With r2SCAN, we obtain for CsNO3 (caesium nitrate) (Pmmn, no. 59) a mean atomic volume of 18 Å³/atom. When CsNO3 (P31) is measured, the volume is 18.00 Å³/atom (diffraction). Calculations on Bi3AsTe6 (R3m, no. 160) with r²SCAN+rVV10 yield a mean atomic volume of 33 Å³/atom. Calculations on Sr3MoN4 (C2/c) with r2SCAN yield a mean atomic volume of 19 Å³/atom. In the lab, it shows a volume of 18.70 Å³/atom (293 K, diffraction). With optB86b-vdW, we obtain for La2NBr2F (Ibam, no. 72) a mean atomic volume of 22 Å³/atom.